Simulation summary

Task: estimate the HSE06@PBE result for Al2TaNbO8 (Cm).
Answer: calculated band gap 5.01 eV

Task: estimate the HSE06@PBE result for tetragonal lanthanum niobate (P-4m2, no. 115).
Answer: calculated band gap 3.43 eV
Experimentally, LaNbO4 (C2/c) has an optical gap of 4.35 eV (from a fit that allows for excitons, at an unstated temperature, by diffuse reflectance, on a powder).

Q: What does r²SCAN+D3(BJ) give for Ti4Se5Te3 (Pm)?
A: The calculated band gap is 0.00 eV.

Task: estimate the GW (G₀W₀@LDA) result for YGaAlN3 (P3m1) (on the lattice of InGaAlN3).
Answer: calculated band gap 2.83 eV

Q: What does GW (G₀W₀@PBE) give for monoclinic ordered MoSe1.75Te0.25 (Pm, no. 6) (under biaxial strain of +4.5% in the (001) plane, other dimensions fixed)?
A: The calculated band gap is 0.73 eV.

Task: estimate the DFT (PBEsol) result for orthorhombic C2 Ge2 Si3 Sn1 (Pmm2, no. 25) (under biaxial strain of +1.6% in the (001) plane).
Answer: calculated band gap 0.00 eV

Task: estimate the DFT (r2SCAN) result for trigonal In2 N4 Sc1 Y1 (P3m1, no. 156) (under biaxial strain of -1.5% in the (11-20) plane).
Answer: calculated band gap 1.13 eV

Task: estimate the PBEsol+D3(BJ) result for orthorhombic Br2 Ca1 I1 Rb1 (Pmma, no. 51).
Answer: calculated band gap 3.55 eV